Simulation summary

With HSE06 hybrid DFT, we obtain for a two-dimensional crystal of orthorhombic SnSe [Pnma] (number of layers: 4) (remark: doubtful: the step to a band edge, which was taken from another method's bands, may not hold here) a calculated energy band gap of 1.20 eV. In experiments on SnSe (alpha phase, Pnma), the band gap is 1.4 eV (few layers, film, 6 layers, 4.2 K, scanning tunneling spectroscopy).
Calculations on a (010)-oriented surface of IrNiSi₂ [Pmc2₁] (thickness t = 6.0 Å) with DFT (PBE) yield a mean NN distance of 2.299 Å, a slab thickness d between the centres of the outermost atoms of 4.836 Å and a shortest interatomic distance d_min of 2.298 Å.
With r2SCAN meta-GGA, we obtain for a (010)-oriented film of IrPt (≈8 Å thick, Ir → Ni substitution at the outermost Ir sites) (remark: doubtful) a vacuum work function of 5.08 eV.
With DFT (PBE), we obtain for the neutral point defect Nᵢ in ordered Ge₁.₅Si₁.₅N₄ [Imm2] (28-atom host supercell, chemical potentials taken from the elemental phases) a formation enthalpy of 4.59 eV.
With PET-OMat-S (machine-learned potential), we obtain for a (112̄0)-oriented surface of AlTaCSi [R3m] (thickness t = 4.6 Å) a γ_surf of 1.79 J/m^2.
With HSE06@PBE, we obtain for a two-dimensional crystal of Hf₃S₄Se₂ [C2/m] (number of layers: 2) an electron affinity (EA) of 4.77 eV.
Calculations on NiCuAlIn [I4/mmm] with DFT (PBE) yield a volumetric mass density of 7.492 g cm⁻³, a mean NN distance of 2.649 Å, a lattice constant a of 4.342 Å, a c-axis length of 12.42 Å, an average distance from Al to its 14 nearest neighbors of 2.846 Å and an average distance from In to its 14 nearest neighbors of 2.846 Å.
With rev-vdW-DF2, we obtain for a two-dimensional crystal of Ge₂Sc₂Se₅ [P3̄m1] (1-layer) an electron affinity (EA) of 5.08 eV.
Calculations on the (100) surface of Hf2GeSi3 [C2] (4.4 Å film) with DFT (PBEsol) yield a vacuum work function of 4.18 eV.
With DFT (PBE), we obtain for a (001)-oriented surface of Pt2Mo-type VNi₂ (thickness t = 11.3 Å) (remark: doubtful: it includes the strain energy of another functional's geometry) a γ_surf of 2.67 J/m^2.
Calculations on HfW [Cmmm] with DFT-LDA yield a calculated energy band gap of 0.00 eV.
With r2SCAN meta-GGA, we obtain for a neutral Te vacancy in Li3TlTe3 [Pm-3m] (28-atom cell, from the pure elements) a formation enthalpy of -0.36 eV.
With DFT (PBE), we obtain for the (100) surface of Au5Ag [C2/m] (14.3 Å film) a γ_surf of 0.66 J/m^2.
With DFT-LDA, we obtain for a (101̄0)-oriented surface of L1₁-ordered PtCu (thickness t = 5.5 Å) an average DOS within approximately ±0.2 eV of the Fermi level of 0.825 states/eV per atom.
Calculations on a (112̄0)-oriented surface of Al₂O₃ [R3̄] (thickness t = 4.8 Å) with r2SCAN+D4 (remark: doubtful: it includes the strain energy of another functional's geometry) yield a γ_surf of 1.84 J/m^2. Measurements on Al2O3 (phase not stated) find a mean surface energy of 0.905 J/m² (polycrystal).
With HSE06@PBE, we obtain for a (100)-oriented surface of SrZnNF [P4/nmm] (thickness t = 5.5 Å) an electron affinity (EA) of 2.58 eV.
Calculations on a (110)-oriented surface of ordered Hf₀.₅Zr₀.₅C [P4/mmm] (thickness t = 7.0 Å) with DFT (PBEsol) yield a mean NN distance of 2.264 Å, a slab thickness d between the centres of the outermost atoms of 4.602 Å and a shortest interatomic distance d_min of 2.217 Å.
With WC, we obtain for a (100)-oriented surface of t-HfO₂ (thickness t = 10.8 Å) a calculated direct band gap of 3.747 eV. Experiment gives bulk HfO2 (phase not stated) a smallest direct gap of 5.9 eV.
With MACE-MPA-0 (machine-learned potential), we obtain for a (110)-oriented surface of Sc₂GaAlN₄ [P4/mmm] (thickness t = 8.7 Å) a γ_surf of 0.87 J/m^2.
With DFT (PBEsol), we obtain for the neutral point defect V_O (site 4 of 6) in TiSiO₄ [P2] (36-atom host supercell, chemical potentials taken from the elemental phases) (remark: doubtful: it includes the strain energy of another functional's geometry) a formation enthalpy of 5.63 eV.
With RPBE, we obtain for a (110)-oriented surface of RuNi₂Si₆ [Immm] (thickness t = 12.7 Å) an average DOS within approximately ±0.2 eV of the Fermi level of 0.292 states/eV per atom.
Calculations on a (112̄0)-oriented surface of ordered AlP₀.₂As₀.₈ [R3m] (thickness t = 4.0 Å) with PET-OMat-S (machine-learned potential) yield a γ_surf of 0.59 J/m^2.
With rVV10, we obtain for the neutral point defect V_W in WCr₂Si₆ [C222] (36-atom host supercell, chemical potentials taken from the elemental phases) (remark: doubtful: it includes the strain energy of another functional's geometry) a formation enthalpy of 1.96 eV.
With DFT-LDA, we obtain for LaScTiBiO₆ [Pm] (remark: doubtful: it includes the strain energy of another functional's geometry) a LaSc₂BiO₆–LaTi₂BiO₆ mixing energy (Pmm2 endmembers as reference) of -12.52 meV atom⁻¹.